crystal	symmetry	functional	V/N [Å³ per atom]	experimental value
La₂NaS₂Se₂Tl	P2/m, no. 10	WC	28.8	-
AsCr₂PS₈	Cm, no. 8	SCAN+rVV10	20.6	-
Hf2Cu2GeSiBi2	P-4m2	PET-OMat-S (machine-learned potential)	19.7	-
BiO₅RbSr₂	Immm, no. 71	MACE-MPA-0 (machine-learned potential)	17.9	-
Al₃As₂GaP₂	Amm2, no. 38	SCAN	21.5	-
Ba₂CoNNa	P4/mmm, no. 123	HSE	25.0	-
In₂Rh	Fm-3m, no. 225	r2SCAN+SOC	21.1	-
FePd4	I4/m	MEAM (force field)	14.4	-
Cd₄S₄TeZn	I-4m2, no. 119	r²SCAN	25.8	-
BiGePt₂	Pbcm, no. 57	r2SCAN+SOC	20.1	-
CoFe₅PdPt₃	Pmm2, no. 25	EAM (force field)	12.6	-
InGaSSe	Pmn21	DFT-LDA	22.1	-
K2CeCuAgS4	Cm	GGA-PBEsol	22.7	-
Hf₂La₆Sc	Immm, no. 71	PET-OMat-S (machine-learned potential)	31.6	-
Ta2O5	C2/m	GGA-PBEsol	17.9	Ta2O5 (Pmmm): volume = 12.73 Å³/atom (diffraction)
iron monogermanide	Pm-3m, no. 221	rMS-RPBEl	11.7	FeGe (P213): volume = 12.89 Å³/atom (diffraction)